First-principles data

formula	symmetry	system	functional	calculated band gap [eV]	expt.
Ti2Pt2SiGe	P-4m2	+1.6% biaxial strain in the (001) plane	GW (G₀W₀@PBE)	1.13	-
HgMnTe<sub>2</sub>	Cm	-	WC	0.29	-
Rb<sub>2</sub>ClBr	P4/mmm	ε<sub>biax</sub> = +3% in the (001) plane, all other strains zero	HSE06@PBE	5.06	-
Ga<sub>3</sub>AlO<sub>6</sub>	Cm	-	DFT-PBEsol	2.71	Al0.5Ga1.5O3 (alloy, monoclinic beta, C2/m): band gap = 5.15 eV (film, XPS energy loss onset)
ScBN<sub>2</sub>	R3m	-	GW (G₀W₀@PBE)	3.54	-
AlIn<sub>3</sub>Sb<sub>2</sub>As<sub>2</sub>	Cmm2	at 3 GPa	DFT-PBEsol	0.16	-
hafnia	P6<sub>4</sub>22	at 4 GPa	HSE06@PBE	6.04	HfO2 (phase not stated): band gap = 6.0 eV (gate oxide)
PbCdS<sub>2</sub>	P-6m2	-	DFT-HSE06	0.00	-
antimony	Cmce	at 2 GPa	DFT (LDA)	0.00	Sb (amorphous) at ambient pressure: band gap = 0.1 eV
GaS	-	sheet, +3% uniaxial strain in its plane, at right angles to a shortest lattice vector	PBE+D4	2.33	-
CuMnSb	I-4m2	-	rev-vdW-DF2	0.00	CuMnSb (F-43m): band gap = 0 eV (a metal, no gap)
B1 lead telluride	-	under uniaxial strain of -2% in the [001] direction	revPBE	0.82	unstrained PbTe (NaCl type, Fm-3m): band gap = 0.29 eV (at L)
AlBN<sub>2</sub>	R3m	ε<sub>biax</sub> = +1% in the (0001) plane, all other strains zero	PBE0@PBE	5.12	-
Ta<sub>3</sub>NbV<sub>2</sub>N<sub>6</sub>	P321	-1.6% isotropic strain within the (0001) plane	DFT-PBEsol	0.00	-
ReMo3S7Se	P3m1, trigonal	-	PBE+D3(BJ)	0.00	-
HfZrS<sub>4</sub>	-	nanosheet	MS2	1.57	-
Ge3Si3N8	Pm	-1.2% biaxial strain in the (100) plane	HSE06@PBE	4.57	-
Ag<sub>2</sub>I<sub>3</sub>	R-3c	-	RPBE	0.00	-
SnZn<sub>3</sub>Te<sub>4</sub>	P4/mmm	at 1 GPa	DFT-r2SCAN	0.00	-
hexagonal zinc selenide	-	-	SCAN	1.81	band gap = 2.83 eV (wurtzite, 300 K)
Ga<sub>2</sub>AlN<sub>3</sub>	P3m1	at 16 GPa	GLLB-SC	4.49	Ga2AlN3 (alloy, P63mc): band gap = 4.09 eV (film, photoluminescence peak)
La<sub>2</sub>AuAlSe<sub>5</sub>	P3m1	-	DFT-PBEsol	0.00	-
gallium nitride	P6<sub>3</sub>/mmc	at 1.5 GPa	HSE06@PBE	2.29	GaN (2H, P63mc) at ambient pressure: band gap = 3.44 eV (direct)
CdHgS<sub>2</sub>	Cm	under uniaxial strain of +1% in the [100] direction, other dimensions fixed	AM05	0.46	-
SnSiC<sub>2</sub>	Pmm2	-	DFT-PBEsol	0.00	-
TiTaCSi	R3m	at 6 GPa	DFT-PBE	0.00	-
Cd<sub>3</sub>ZnS<sub>3</sub>Se	Pm	-	GLLB-SC	2.30	-
LuYAl2O6	P4/mmm	-	RPBE	3.05	-
Pb<sub>4</sub>S<sub>3</sub>Se	R-3m	-1.5% isotropic strain within the (0001) plane	DFT-PBEsol	0.00	-
K3TaO8	I-42m	-	HSE06@PBE	5.59	-
HfPt<sub>3</sub>Se<sub>8</sub>	-	nanosheet, ε<sub>biax</sub> = +2.4% in plane	DFT-PBEsol	0.73	-
Mg<sub>2</sub>TiSiO<sub>6</sub>	R3	under uniaxial strain of -3.6% in the [0001] direction	DFT-PBEsol	3.29	-